First-principles data

| Compound | Symmetry | System | measured | Functional | Remark | Result |
|---|---|---|---|---|---|---|
| SbB$_{7}$N$_{8}$ | Pmm2, orthorhombic | on the lattice of AlB7N8 | - | GFN1-xTB (tight binding) | doubtful: it relaxed to a cell whose proportions differ from the given one's by over 8% | density of states within about 0.4 eV of the Fermi level 0.141 states/eV per atom |
| body-centered cubic Au | - | - | Au (Fm-3m): volume = 16.88 Å³/atom (293 K, diffraction) | revPBE | - | volume 18.7 Å³ per atom |
| α-Bi$_{2}$SeO$_{5}$ | - | -3% biaxial strain in the (100) plane | unstrained Bi2SeO5 (Aem2): volume = 15.91 Å³/atom (293 K, diffraction) | r²SCAN+D3(BJ) | - | volume 15.3 Å³ per atom |
| Os6Al2C | P4/mmm | on the lattice of Fe6Al2C | - | PBE | - | density of states within about 0.2 eV of the Fermi level 0.704 states/eV per atom |
| Sn$_{5}$S$_{7}$Se$_{3}$ | P3m1, trigonal | P3m1 order with 20% unlike pairs | - | r²SCAN+D3(BJ) | - | energy of formation -0.54 eV per atom |
| Ti$_{2}$CN | P4/mmm, tetragonal | -0.8% uniaxial strain along [100] | - | GFN1-xTB (tight binding) | - | lowest optical phonon at the zone centre (negative if imaginary) 229.6 cm⁻¹ |
| TiO$_{2}$ | P4$_{2}$/nmc, tetragonal | - | TiO2 (anatase, I41/amd): smallest direct gap = 3.98 eV (experiment quoted from earlier work) | LDA | - | calculated smallest direct gap 2.485 eV |
| SnGeSi$_{4}$ | P3m1, trigonal | +0.75% uniaxial strain along [1-100] | - | MACE-MPA-0 (machine-learned potential) | - | lowest optical phonon at the zone centre (negative if imaginary) 68.45 cm⁻¹ |
| Ir$_{3}$Cu$_{3}$Al$_{2}$ | R-3m, rhombohedral | - | - | PET-OMat-S (machine-learned potential) | - | elastic constant C11 206.8 GPa; elastic constant C12 236.6 GPa; elastic constant C13 98.32 GPa; elastic constant C33 350.9 GPa; elastic constant C44 6.51 GPa |
| Sr$_{2}$ZrTiO$_{6}$ | I4/m, tetragonal | at 4 GPa | - | r²SCANh | - | calculated band gap 3.97 eV |
| cubic CaVO$_{3}$ | Pm-3m, cubic | at 6 GPa | - | r²SCAN | doubtful | largest spin moment on one atom 0.776 μB |
| BaCaHf$_{2}$O$_{6}$ | I-42m, tetragonal | at 1.5 GPa | - | PBEsol | - | volume 13.4 Å³ per atom |